First-principles data

When Ni₂Se₃ [R3̄] is calculated with DFT-LDA, the DOS within ~0.2 eV of EF is 0.557 states/eV per atom.
When ScNb₃C₂P₂ [P3m1] (+1% uniaxial strain parallel to [11̄00]) is calculated with GGA-PBEsol, the DOS within ~0.2 eV of EF is 0.228 states/eV per atom, the strain energy per atom is 1.185 meV per atom and the uniaxial tensile stress (negative in compression) is 2.814 GPa.
When Ag₇Ni₃ [C2/m] is calculated with HSE, the DOS within ~0.2 eV of EF is 0.276 states/eV per atom, the degree of spin polarisation around EF is -22.14 % and the maximum site-projected spin moment is 0.931 μB.
We ran r²SCAN on HgPbZn₂Te₄ [C2/m] and found that its DOS within ~0.2 eV of EF is 0.304 states/eV per atom.
We ran r²SCAN on Ni₆CuGe [P6̄m2] (uniaxial ε_[11̄00] = +3%, ε⊥ = 0) and found that its DOS within ~0.2 eV of EF is 0.949 states/eV per atom, its degree of spin polarisation around EF is -59.74 % and its maximum site-projected spin moment is 0.457 μB.
We ran r2SCAN+D3(BJ)-ATM+SOC on φ-AgIn₂ (+0.5% uniaxial strain parallel to [110]) and found that its DOS within ~0.2 eV of EF is 0.379 states/eV per atom.
We ran SCAN+rVV10 on Mn₃Pt [P6₃/mmc] and found that its DOS within ~0.2 eV of EF is 0.440 states/eV per atom.
Experimentally, TiAl3 (tI8, I4/mmm) has a shear modulus of 93 GPa (polycrystal, average of single-crystal constants) and a Young's modulus of 215.7 GPa (polycrystal, average of single-crystal constants). We ran r²SCAN on L12 TiAl3 [Pm-3m] and found that its DOS within ~0.2 eV of EF is 0.558 states/eV per atom, its Fermi velocity averaged over the Fermi surface is 5.277 10⁵ m/s, its G_Hill is 78.78 GPa, its VRH-averaged elastic modulus E is 192.7 GPa, its elastic tensor component C11 is 205.6 GPa and its elastic tensor component C12 is 71.21 GPa.
We ran WC on Ag₅Sn₂ [P4/mmm] and found that its DOS within ~0.2 eV of EF is 0.323 states/eV per atom.
We ran GGA-PBEsol on Zr2AgAuZn4 [Amm2] and found that its DOS within ~0.2 eV of EF is 0.473 states/eV per atom.
We ran r²SCAN on Pd₆BiAs [R3̄m] (+0.75% uniaxial strain parallel to [0001]) and found that its DOS within ~0.2 eV of EF is 0.606 states/eV per atom, its strain energy per atom is 0.448 meV per atom and its uniaxial tensile stress (negative in compression) is 1.158 GPa.
We ran GGA-PBEsol on Ga₂AlN₂As [P3m1] and found that its DOS within ~0.2 eV of EF is 0.154 states/eV per atom.
When Ca₂Ir₃Pb [R3̄m] is calculated with rSCAN, the DOS within ~0.2 eV of EF is 0.823 states/eV per atom.
We ran r²SCAN on CePtSi [I4₁md] and found that its DOS within ~0.2 eV of EF is 1.564 states/eV per atom.
We ran rev-vdW-DF2 on PbIn₂O₄ [R3̄m] and found that its DOS within ~0.2 eV of EF is 0.150 states/eV per atom.
When B2 RhGa [Pm-3m] is calculated with DFT-LDA, the DOS within ~0.2 eV of EF is 0.405 states/eV per atom, the Fermi velocity averaged over the Fermi surface is 4.859 10⁵ m/s, the G_Hill is 66.46 GPa, the VRH-averaged elastic modulus E is 181.8 GPa, the elastic tensor component C11 is 292.0 GPa and the elastic tensor component C12 is 198.0 GPa.
When CaO₄ [P2/m] is calculated with r2SCAN+rVV10, the DOS within ~0.2 eV of EF is 0.866 states/eV per atom.
We ran r2SCAN+rVV10 on NbW4V5 [P4/mmm] (on the lattice of NbW4Mo5) and found that its DOS within ~0.2 eV of EF is 1.094 states/eV per atom.
When ordered In₂Se₀.₅S₀.₅ [Amm2] (+1.5% (001) biaxial strain) is calculated with GGA-PBEsol, the DOS within ~0.2 eV of EF is 0.248 states/eV per atom, the strain energy per atom is 1.642 meV per atom and the average of the two in-plane principal stresses (tension taken as positive) is 0.777 GPa.
We ran MS2 on AlAuB4 [P6/mmm] and found that its DOS within ~0.2 eV of EF is 0.125 states/eV per atom.
When Pd₃Ag₂ [P4/mmm] (+1% (001) biaxial strain) is calculated with MVS, the DOS within ~0.2 eV of EF is 0.787 states/eV per atom.
When MoFe₄Au [F4̄3m] (-1% (001) biaxial strain) is calculated with GGA-PBEsol (remark: doubtful), the DOS within ~0.2 eV of EF is 0.875 states/eV per atom, the degree of spin polarisation around EF is -17.51 %, the maximum site-projected spin moment is 1.703 μB, the strain energy per atom is 3.012 meV per atom and the average of the two in-plane principal stresses (tension taken as positive) is -3.821 GPa.
We ran vdW-DF3-opt1 on KNi2S2 [I4/mmm] and found that its DOS within ~0.2 eV of EF is 1.123 states/eV per atom.
We ran AM05 on Sc₃IrCu₂Al₃ [P6̄2m] and found that its DOS within ~0.2 eV of EF is 0.939 states/eV per atom.
We ran GGA-PBEsol on Ca3ScNSb2 [Immm] (-0.5% uniaxial strain along [010]) and found that its DOS within ~0.2 eV of EF is 0.034 states/eV per atom, its strain energy per atom is 0.262 meV per atom and its uniaxial tensile stress (negative in compression) is -0.645 GPa.
When MnCo2Ni [P4/mmm] is calculated with GGA-PBEsol (remark: not the ground state; doubtful), the DOS within ~0.2 eV of EF is 1.684 states/eV per atom, the Fermi velocity averaged over the Fermi surface is 2.574 10⁵ m/s, the G_Hill is 150.5 GPa, the VRH-averaged elastic modulus E is 382.4 GPa, the elastic tensor component C11 is 538.8 GPa and the elastic tensor component C12 is 82.17 GPa.
When CuBi2PtO6 [R3] is calculated with r2SCAN-L, the DOS within ~0.2 eV of EF is 0.396 states/eV per atom, the degree of spin polarisation around EF is -94.12 % and the maximum site-projected spin moment is 0.524 μB.
We ran r2SCAN+SOC on TaPt₃ [Fm3̄m] and found that its DOS within ~0.2 eV of EF is 0.657 states/eV per atom and its Fermi velocity averaged over the Fermi surface is 4.550 10⁵ m/s.
We ran HSE on IrCo3 [Imm2] (+1.6% biaxial strain in the (001) plane, other dimensions held) and found that its DOS within ~0.2 eV of EF is 0.348 states/eV per atom, its degree of spin polarisation around EF is -21.91 % and its maximum site-projected spin moment is 2.141 μB.
Experimentally, unstrained SrRuO3 (Pnma) has an ordered moment of 1.4 μB (for Ru, neutron powder diffraction). When SrRuO3 [I4/mcm] (-1.2% biaxial strain in the (100) plane) is calculated with vdW-DF-C09, the DOS within ~0.2 eV of EF is 0.626 states/eV per atom, the degree of spin polarisation around EF is -14.44 % and the maximum site-projected spin moment is 0.935 μB.
When Cu₇Cd [Fm3̄m] is calculated with OFR2, the DOS within ~0.2 eV of EF is 0.312 states/eV per atom.
We ran r²SCAN on Ni₇Sn [Fm3̄m] and found that its DOS within ~0.2 eV of EF is 0.965 states/eV per atom, its degree of spin polarisation around EF is -66.15 % and its maximum site-projected spin moment is 0.851 μB.